DFT results

Crystal  Space group  Case  Theory  Remark  Result  lab value
CaSrSn2O6  P4/mmm  -  MACE-MPA-0 (machine-learned potential)  -  lowest optical phonon at the zone centre (negative if imaginary) -127.7 cm⁻¹  -
Al2Ni  P-3m1  -  PBE  -  volume 13.9 Å³ per atom  -
wurtzite boron arsenide  No. 186  -  HSE06  -  calculated smallest direct gap 3.088 eV  BAs (F-43m): smallest direct gap 4.12 eV (298 K, ellipsometry)
Si4Ta3Zr  No. 25  pressurized to 1.5 GPa  PBEsol  -  lattice constant a 3.375 Å; lattice constant b 7.892 Å; lattice constant c 4.806 Å; density 9.684 g/cm³; mean distance to the nearest neighbour 2.638 Å; shortest distance from Ta to its first shell of neighbours 2.618 Å  -
C3N4Zr7  No. 12  (001) plane strained biaxially by +0.8%  PBE  -  longest distance from N to its first shell of neighbours 2.365 Å; strain normal to the (001) plane -0.449 %  -
PtSe4V  No. 164  -  PBE+D3(BJ)  -  density of states within about 0.2 eV of the Fermi level 0.435 states/eV per atom; spin polarisation near the Fermi level 77.41 %; largest spin moment on one atom 1.321 μB  -
InNbS6Sr2  No. 25  -  PET-OMat-S (machine-learned potential)  without LO-TO splitting  highest zone-center phonon frequency 418 cm⁻¹  -
AgLaLi  No. 187  -  vdW-DF  -  lowest optical phonon at the zone centre (negative if imaginary) 89.85 cm⁻¹  -
FeISb  No. 31  -  SevenNet-0 (machine-learned potential)  doubtful: it relaxed to a cell whose proportions differ from the given one's by over 8%  shear modulus (Hill average) 32.76 GPa; Young's modulus (Hill average) 82.15 GPa; Poisson's ratio (Hill average) 0.254; longitudinal speed of sound in a polycrystal 3.645 km/s; transverse speed of sound in a polycrystal 2.093 km/s; elastic Debye temperature 245.0 K  -
CoFe2Ni2  No. 107  -  PBEsol  doubtful  net magnetic moment 1.59 μB per atom  -
AlMn6Sn  No. 187  -  PET-OMat-S (machine-learned potential)  not the ground state; without LO-TO splitting  highest zone-center phonon frequency 302 cm⁻¹  -
Fe2Co5Ni3  P3m1  -  EAM (force field)  -  shear modulus (Hill average) 59.60 GPa; Young's modulus (Hill average) 159.7 GPa; elastic constant C11 254.7 GPa; elastic constant C12 156.4 GPa; elastic constant C13 93.91 GPa; elastic constant C33 301.6 GPa  -
Cu2MnO8V2  No. 2  -  r²SCAN  -  calculated gap between filled and empty bands at the mesh's k-points, which can be wider than the band gap (0 if under 0.1 eV) 0.34 eV  -
aluminum orthophosphate  No. 82  (001) biaxial strain, ε_∥ = -2.25%, ε_⊥ = 0  r²SCAN  doubtful  hole mass (harmonic mean over directions) 6.290 m_e  -
Mg4MnO5  No. 166  -  PBE  -  lattice constant a 3.034 Å; lattice constant c 37.31 Å; density 3.888 g/cm³; mean distance to the nearest neighbour 2.137 Å; shortest distance from Mg to its first shell of neighbours 2.120 Å; longest distance from Mg to its first shell of neighbours 2.137 Å  -
zinc-blende GeSn  -  +0.75% shear deformation between [110] and [001]  PBE+SOC  -  density of states within about 0.2 eV of the Fermi level 0.058 states/eV per atom  -
MoN2V  No. 166  -  PBE  doubtful  bulk modulus 322 GPa  -
Li2CuAlN2  Pmn21  -  revPBE  -  density of states within about 0.4 eV of the Fermi level 0.034 states/eV per atom  -
BiS5Ta  No. 6  -  HSE06  doubtful: the gap is so narrow that the bands may be crossed or inverted  calculated band gap 0.09 eV  -
OSn6  No. 162  -  revTPSS  -  density of states within about 0.2 eV of the Fermi level 0.537 states/eV per atom  -
S3TaTeZr  No. 156  -  LDA  -  volume 20.5 Å³ per atom  -
GaAl3O6  R3  +2% uniaxial strain along [0001]  PBEsol  -  calculated smallest direct gap 4.691 eV  GaAl3O6 (alloy, R-3c): band gap 7.88 eV (film, XPS energy-loss onset)
SnSiSe4  C2  -1.5% biaxial strain in the (010) plane  HSE06@PBE  -  calculated band gap 1.73 eV  -
niobium dioxide  No. 12  -  revTPSS  -  density of states within about 0.4 eV of the Fermi level 0.306 states/eV per atom  -